r2SCAN+U gives PbCu7W8O32 in P1 a rigidity modulus of 48 GPa and a Young's modulus of 124 GPa.
r2SCAN gives BaLa$_2$N$_{40}$Si$_{28}$ in P1 a rigidity modulus of 104 GPa and a Young's modulus of 258 GPa.
r2SCAN+rVV10 gives KNbSe$_2$ in R3m a rigidity modulus of 42 GPa and a Young's modulus of 104 GPa.
r2SCAN+U predicts that Ir$_2$Mo$_3$O$_{12}$ in P2$_1$3 has a rigidity modulus of 33 GPa and a Young's modulus of 85 GPa.
r2SCAN+rVV10 predicts that AsCsGe$_2$P$_2$Si in C2/m has a rigidity modulus of 17 GPa and a Young's modulus of 41 GPa.
r2SCAN gives As$_7$Ga$_8$Sb in F$\bar{4}$3m a rigidity modulus of 45 GPa and a Young's modulus of 111 GPa.
r2SCAN+U predicts that MnWO4 in Cmcm has a rigidity modulus of 32 GPa and a Young's modulus of 82 GPa.
r2SCAN+U predicts that LTT La$_2$NiO$_4$ has a rigidity modulus of 55 GPa and a Young's modulus of 145 GPa.
r2SCAN+rVV10 predicts that Ba$_8$CsK$_3$O$_{10}$ in P$\bar{3}$m1 has a rigidity modulus of 19 GPa and a Young's modulus of 47 GPa.
r2SCAN predicts that TlBiS2 in P63/mmc has a rigidity modulus of 22 GPa and a Young's modulus of 58 GPa.
r2SCAN predicts that FePt in P4/nmm has a rigidity modulus of 63 GPa and a Young's modulus of 171 GPa. When FePt (P4/mmm) is measured, the shear modulus is 90.5 GPa (293 K, electromagnetic acoustic resonance) and the Young's modulus is 237.2 GPa (293 K, electromagnetic acoustic resonance).
r2SCAN+rVV10 predicts that NaO$_4$Ti$_5$ in R$\bar{3}$m has a rigidity modulus of 103 GPa and a Young's modulus of 255 GPa.
r2SCAN predicts that GaO$_{11}$Ti$_{21}$ in R3m has a rigidity modulus of 119 GPa and a Young's modulus of 296 GPa.
r2SCAN predicts that HgNa$_2$Pd$_9$ in P4/mmm has a rigidity modulus of 33 GPa and a Young's modulus of 90 GPa.
r2SCAN+rVV10 predicts that O$_7$Si$_2$Y$_2$ in C2/c has a rigidity modulus of 45 GPa and a Young's modulus of 121 GPa. When O7Si2Y2 (C2/m) is measured, the shear modulus is 65 GPa and the Young's modulus is 170 GPa.
r2SCAN gives LiZn2Ta2F15 in P3c1 a rigidity modulus of 14 GPa and a Young's modulus of 35 GPa.
r2SCAN+rVV10 predicts that scheelite-type AgO$_4$Re has a rigidity modulus of 16 GPa and a Young's modulus of 44 GPa.
r2SCAN gives G-phase Pd$_{16}$Si$_7$Zr$_6$ a rigidity modulus of 74 GPa and a Young's modulus of 196 GPa.
r2SCAN gives AlCu$_{14}$Sc in Pmm2 a rigidity modulus of 47 GPa and a Young's modulus of 128 GPa.
r2SCAN+rVV10 predicts that AsInO$_4$ in Pbcn has a rigidity modulus of 90 GPa and a Young's modulus of 232 GPa.
r2SCAN+rVV10 predicts that Cu$_3$Hg$_2$I$_7$ in C222$_1$ has a rigidity modulus of 9 GPa and a Young's modulus of 24 GPa.
r2SCAN+U gives Be$_4$CuO$_5$ in P4$_2$/mmc a rigidity modulus of 101 GPa and a Young's modulus of 261 GPa.
r2SCAN gives C$_2$ISSc$_4$ in R$\bar{3}$m a rigidity modulus of 71 GPa and a Young's modulus of 174 GPa.
r2SCAN gives BaAu2SnS4 in C2221 a rigidity modulus of 13 GPa and a Young's modulus of 36 GPa.
r2SCAN gives C$_6$Na in P6/mmm a rigidity modulus of 93 GPa and a Young's modulus of 226 GPa.
r2SCAN+rVV10 gives Ga$_9$K$_7$S$_{16}$ in P$\bar{1}$ a rigidity modulus of 16 GPa and a Young's modulus of 41 GPa.
r2SCAN+rVV10 gives Ba$_3$S$_7$Zr$_2$ in Pnma a rigidity modulus of 26 GPa and a Young's modulus of 68 GPa. In experiments on Ba3S7Zr2 (P42/mnm), the Young's modulus is 69 GPa (nanoindentation of a single crystal).
r2SCAN predicts that BiCdO$_6$Sb in P312 has a rigidity modulus of 46 GPa and a Young's modulus of 122 GPa.
r2SCAN+rVV10 predicts that Sn$_2$Te$_5$ in R$\bar{3}$m has a rigidity modulus of 18 GPa and a Young's modulus of 49 GPa.
r2SCAN predicts that Ru$_4$Sc$_3$Y$_2$ in I4/mmm has a rigidity modulus of 40 GPa and a Young's modulus of 106 GPa.
r2SCAN+U predicts that Fe8VO3(PO4)(P2O7)3 in P1 has a rigidity modulus of 47 GPa and a Young's modulus of 122 GPa.
r2SCAN gives HfN$_{10}$Ta$_5$ in Amm2 a rigidity modulus of 91 GPa and a Young's modulus of 243 GPa.